First-principles data

In the lab, ZnO (P63mc) shows a C44 of 42.5 GPa (at room temperature, on a single crystal). In the lab, ZnO (P63mc) at ambient pressure shows a Debye temperature of 414 K (calorimetric, T→0 limit from published cryogenic heat capacities). In the lab, ZnO (hexagonal, P63mc) at ambient pressure shows a Poisson's ratio of 0.358 (polycrystal, 293 K). In the lab, ZnO (wurtzite, P63mc) at ambient pressure shows a C33 of 216 GPa and a transverse speed of sound of 2.833 km/s (single crystal, 293 K, Hill average from single-crystal constants, ultrasonic pulse). In the lab, ZnO (zincite, P63mc) at ambient pressure shows a longitudinal speed of sound of 6.4 km/s. According to PBEsol, wurtzite ZnO in P63mc (at 4 GPa) has a C33 of 229.2 GPa, a C44 of 32.33 GPa, a Voigt-Reuss-Hill Poisson ratio ν_VRH of 0.398, a longitudinal sound velocity v_l (polycrystalline) of 6.015 km s⁻¹, a polycrystalline shear wave velocity of 2.475 km s⁻¹ and an elastic Debye temperature θ_D of 369.6 K. At the PET-OMat-S (machine-learned potential) level, ZrWC in P3m1 (remark: without LO-TO splitting) shows a maximum zone-center phonon frequency (no LO-TO splitting) of 610 cm^-1. According to PET-OMAD-S (machine-learned potential), InAl2P2As in I-4m2 (-3% biaxial strain in the (001) plane) has a cell volume per atom of 22.1 A^3/atom. In experiments on RbBr (Fm-3m), the shear modulus is 6.5 GPa (polycrystal, 298 K). In experiments on RbBr (NaCl structure, Fm-3m), the Young's modulus is 16.71 GPa (polycrystal, 298 K, Voigt-Reuss-Hill average of single-crystal constants, from single-crystal elastic constants). At the PBEsol level, CsCl-type rubidium bromide shows a G_VRH of 9.87 GPa, an E_Hill of 24.85 GPa, a C11 of 37.40 GPa, a C12 of 7.04 GPa and a C44 of 7.35 GPa. At the EAM (force field) level, ZrW2 in Fd-3m (remark: without LO-TO splitting) shows a maximum zone-center phonon frequency (no LO-TO splitting) of 260 cm^-1. According to r²SCAN, TaGa3 in I4/mmm has a density of states within about 0.2 eV of the Fermi energy of 0.158 states/eV per atom. Experimentally, BP (F-43m) at ambient pressure has a volume of 11.68 Å³/atom (diffraction). According to GFN1-xTB (tight binding), zinc-blende BP in F-43m (at 6 GPa) has a cell volume per atom of 11.6 A^3/atom. Experiment gives CdS (P63mc) a shear modulus of 15 GPa (hexagonal, polycrystal, 293 K), a Young's modulus of 42 GPa (hexagonal, polycrystal, 293 K), a Poisson's ratio of 0.364 (isotropic average of measured elastic constants) and a longitudinal speed of sound of 4.24 km/s (wurtzite). At the PBEsol level, wurtzite cadmium(II) sulfide in P63mc shows a G_VRH of 17.20 GPa, an E_Hill of 47.19 GPa, a total energy per atom referenced to the zinc-blende (B3) structure of -1.60 meV atom⁻¹, a Voigt-Reuss-Hill Poisson ratio ν_VRH of 0.371 and a longitudinal sound velocity v_l (polycrystalline) of 4.172 km s⁻¹. In experiments on GaSb (F-43m), the band gap is 0.75 eV (zincblende, 300 K, direct). According to r²SCAN+rVV10, gallium(III) antimonide has a calculated E_gap of 0.48 eV. According to r²SCAN, TiWAlC in P63mc has an electrical resistivity at 300 K of 26.3 uOhm cm. According to PET-OMat-S (machine-learned potential), Ti2YN in P63/mmc has a G_VRH of 32.39 GPa, an E_Hill of 86.16 GPa, a C11 of 147.8 GPa, a C12 of 76.76 GPa, a C13 of 36.91 GPa and a C33 of 165.3 GPa. At the HSE06@PBE level, cubic sodium tetraselenoantimonate (+1% biaxial strain in the (001) plane) shows a calculated lowest direct bandgap of 1.996 eV.